Simulation summary

WC predicts that Ga₂InO₆Sc (P3̄m1, #164) (1:1 superlattice) has an E_form of -2.3 eV per atom. vdW-DF-C09 predicts that ordered Ta₀.₅Nb₀.₅W₂ (Cmmm, #65) (1:1 superlattice) has a volume of 16 Å3/atom. HSE06 gives a free-standing 2D crystal of BiGeSbTe₄ (bilayer, one layer rotated by 180°, Te over deeper-lying Te) a calculated band-gap energy of 0.2 eV. r2SCAN gives Ba2Bi (I4/mmm) a mean density of states in a window of roughly ±0.4 eV centred on E_F of 0.535 states/eV per atom. r2SCAN predicts that ordered Mg₂Si₀.₅Ge₀.₅ (P4/nmm, #129) (2:2 superlattice) has a volume of 21 Å3/atom. PBE gives Hf₂NbO₈W (P1, #1) (2:2 superlattice) a mean density of states in a window of roughly ±0.4 eV centred on E_F of 0.327 states/eV per atom. PBE+D3 gives a free-standing 2D crystal of Al₂CuS₄ a mean density of states in a window of roughly ±0.2 eV centred on E_F of 0.355 states/eV per atom. MACE-MPA-0 (machine-learned potential) predicts that HfTaNb2C4 (P-6m2) (1 + 1 superlattice) has a bulk modulus B of 278 GPa. RPBE predicts that CuFeNi₂ (P2/m, #10) has a mean density of states in a window of roughly ±0.4 eV centred on E_F of 0.975 states/eV per atom, a spin polarisation in the vicinity of the Fermi level of -62.05 % and a largest atomic spin magnetic moment of 2.868 μ_B. RPBE gives Fe2Pt4CuNi (P4/mmm) (1 + 1 superlattice) (remark: not the ground state) a calculated band-gap energy of 0.0 eV. In experiments on Fe0.333Co0.333Ni0.333 (alloy, Fm-3m), the saturation moment per atom is 1.702 μB (5 K, SQUID magnetometry). PBEsol gives CoFeNi (I4mm, #107) a magnetic moment per atom of 1.6 μ_B/atom. LDA predicts that IrMo₂Nb₂PtW₂ (P1, #1) (2:2 superlattice) has a mean density of states in a window of roughly ±0.4 eV centred on E_F of 1.014 states/eV per atom. LDA gives a free-standing 2D crystal of ordered PtSe₀.₅Te₀.₅ a mean density of states in a window of roughly ±0.2 eV centred on E_F of 0.616 states/eV per atom. MACE-MPA-0 (machine-learned potential) predicts that CHf₄N (I4̄m2, #119) has a G_Hill of 90.70 GPa, an E_VRH of 231.1 GPa, a C11 of 321.9 GPa, a C12 of 117.0 GPa, a C13 of 114.5 GPa and a C33 of 221.5 GPa. PBE+D3(BJ) predicts that a free-standing 2D crystal of SeTeW has a calculated smallest direct gap of 1.498 eV. r2SCAN+D3(BJ) gives a free-standing 2D crystal of BiSbSe₂Te (bilayer, parallel stacking, Se over Se) an EA of 4.7 eV.